First-principles data

seifertite (silica); HSE; theoretical direct gap E_g^dir: 7.86 eV [experiment: SiO2 (P42/mnm): optical gap = 8.75 eV (single crystal, 290 K, optical absorption threshold)]
Ga5CrNb12C6 (Cm); r²SCAN; D_calc: 7.65 g/cm^3; energy relative to competing phases: 76 meV/atom; cohesive energy per atom: 6.36 eV per atom; total DOS at the Fermi energy: 0.32 per eV per atom